{"compound": "Au4InBi", "space_group": "R3", "system": "-4.5% (0001) biaxial strain", "method": "PBEsol", "volume [Å³/atom]": 20}
{"compound": "ordered Ge0.5Si0.5O2", "space_group": "P2", "method": "r2SCAN", "volume [Å³/atom]": 13}
{"compound": "Tl3PBr6", "space_group": "Fm-3m", "system": "at 1.5 GPa", "method": "PET-OMat-S (machine-learned potential)", "volume [Å³/atom]": 34}
{"compound": "HfWCoSi2", "space_group": "I-4m2", "system": "-1.5% (001) biaxial strain", "method": "PBEsol", "volume [Å³/atom]": 15}
{"compound": "Mg2PdAl", "space_group": "F-43m", "method": "r2SCAN", "volume [Å³/atom]": 16}
{"compound": "RuPtCu2Al8", "space_group": "C222", "system": "-1.5% (001) biaxial strain", "method": "LDA", "volume [Å³/atom]": 15}
{"compound": "AgS", "space_group": "F-43m", "method": "LDA", "volume [Å³/atom]": 21}
{"compound": "tetrataenite (NiFe)", "experiment": "volume 11.49 Å³/atom (diffraction)", "method": "PBE", "volume [Å³/atom]": 11}
{"compound": "TaVO5", "space_group": "Pm", "experiment": "TaVO5 (Pnma): volume 16.19 Å³/atom (diffraction)", "method": "MACE-MPA-0 (machine-learned potential)", "volume [Å³/atom]": 13}
{"compound": "SrCd2As2", "space_group": "P-3m1", "method": "PET-MAD-S 1.6 (machine-learned potential)", "volume [Å³/atom]": 26}
{"compound": "Ga3AlPAs3", "space_group": "Amm2", "system": "+1.6% [010] uniaxial strain", "method": "PET-OMAD-S (machine-learned potential)", "volume [Å³/atom]": 22}
{"compound": "aluminum antimonide", "space_group": "R-3m", "system": "P = 4 GPa", "experiment": "AlSb (F-43m) at ambient pressure: volume 28.86 Å³/atom (diffraction)", "method": "rSCAN", "volume [Å³/atom]": 21}
{"compound": "ordered Hf0.2Ti0.8Se2", "space_group": "P-3m1", "system": "-3.6% (0001) biaxial strain", "method": "PBE+D3(BJ)", "volume [Å³/atom]": 20}
{"compound": "HfW3C2N2", "space_group": "Pmm2", "method": "PET-OMat-S (machine-learned potential)", "volume [Å³/atom]": 11}
{"compound": "Sc2GaAlN4", "space_group": "P4/mmm", "method": "PBEsol", "volume [Å³/atom]": 10}
{"compound": "ordered Sn0.25Ge0.75Se", "space_group": "Pm", "system": "+2% [100] uniaxial strain", "method": "LDA", "volume [Å³/atom]": 23}